CsCl-type HgMn, biaxially strained by -3% in the (111) plane by PBE => cell parameter a 3.268 Å, crystal density 12.18 g/cm³, average nearest-neighbor distance 2.797 Å, minimum distance from Mn to its nearest neighbors 2.797 Å, longest Mn bond length in the first coordination shell 2.928 Å, out-of-plane strain normal to (111) 2.168 %; vs expt.: unstrained HgMn (B2, Pm-3m): a = 3.318 Å (powder, 297 K, 52.4 at.% Mn by analysis, X-ray diffraction)
calcite CaCO$_{3}$, strained +2.25% in shear between [1$\bar{1}$00] and [0001] by LAK (remark: doubtful) => directionally averaged hole effective mass (harmonic mean) 2.648 m_e
SnHfPb$_{2}$O$_{6}$ (space group Pmm2) by TPSS => calculated bandgap 2.37 eV
AlY$_{6}$N$_{7}$ (space group C2/m) by SevenNet-l3i5 (machine-learned potential) => lowest optical phonon frequency at Γ (imaginary shown as negative) -310.5 cm-1
Bi$_{2}$S$_{3}$, 2D sheet by LDA => electron affinity (EA) 5.53 eV
MoHfGaAlO$_{8}$ (space group Cm) by PBEsol (remark: doubtful) => CBM effective mass 2.17 m_e
ZnTe (space group F-43m), +2.4% biaxial strain in the (001) plane, other dimensions held by revPBE+D3(BJ) (remark: without LO-TO splitting) => highest-frequency Γ mode without LO–TO splitting 176 cm-1; vs expt.: unstrained ZnTe (F-43m): highest zone-centre phonon = 176.8 cm⁻¹ (inelastic neutron scattering at room temperature)
GaAs (space group Pa$\bar{3}$), lattice parameters set to InAs values by RPBE => calculated bandgap 0.00 eV; vs expt.: unstrained GaAs (F-43m): band gap = 1.4 eV (300 K)